With AM05, we obtain for Ti₂N₂O [No. 63] (external pressure of 4 GPa) an average volume per atom of 13 A^3/atom.
With r²SCAN, we obtain for Sc4InGaN6 [Pm] an average volume per atom of 11 A^3/atom.
With GGA-PBEsol, we obtain for IrWO5 [Amm2] an average volume per atom of 13 A^3/atom.
Calculations on BaSrTi₂O₆ [No. 123] with r²SCAN yield an average volume per atom of 12 A^3/atom.
With GGA-PBEsol, we obtain for SiSb₂ [No. 205] an average volume per atom of 24 A^3/atom.
With GGA-PBEsol, we obtain for ilmenite-type MnSnO₃ (-0.75% strain applied along the [11̄00] axis) an average volume per atom of 12 A^3/atom. In experiments on unstrained MnSnO3 (R-3), the volume is 12.02 Å³/atom (diffraction).
Calculations on spinel CuAl₅S₈ with AM05 yield an average volume per atom of 18 A^3/atom.
Calculations on HfSnO₄ [No. 115] with revPBE yield an average volume per atom of 12 A^3/atom.
Calculations on Si8Ge7C [F-43m] with PET-OMat-S (machine-learned potential) yield an average volume per atom of 20 A^3/atom.
With LDA, we obtain for PbHgSeTe [No. 160] an average volume per atom of 27 A^3/atom.
Calculations on LaIr₃ [No. 166] (+3% strain applied along the [11̄00] axis) with MACE-MPA-0 (machine-learned potential) yield an average volume per atom of 19 A^3/atom.
With r²SCAN, we obtain for BaCaTi₂O₆ [No. 225] (biaxially strained by -1.5% in the (111) plane) an average volume per atom of 12 A^3/atom.
With GGA-PBE, we obtain for willemite-II Si₃N₄ [No. 220] (+1.2% strain applied along the [111] axis) an average volume per atom of 10 A^3/atom. When unstrained Si3N4 (P63/m) is measured, the volume is 10.42 Å³/atom (diffraction).
Calculations on Heusler Ni2MnSn [Fm-3m] (+0.8% biaxial strain in the (111) plane) with MACE-MPA-0 (machine-learned potential) yield an average volume per atom of 14 A^3/atom. In experiments on unstrained Ni2MnSn (Fm-3m), the volume is 13.91 Å³/atom (diffraction).
Calculations on Ge₅SSe₂Te₂ [No. 44] with GGA-PBEsol yield an average volume per atom of 23 A^3/atom.
With GGA-PBEsol, we obtain for MgCd₂Te₃ [No. 156] (-2.4% strain applied along the [112̄0] axis) an average volume per atom of 34 A^3/atom.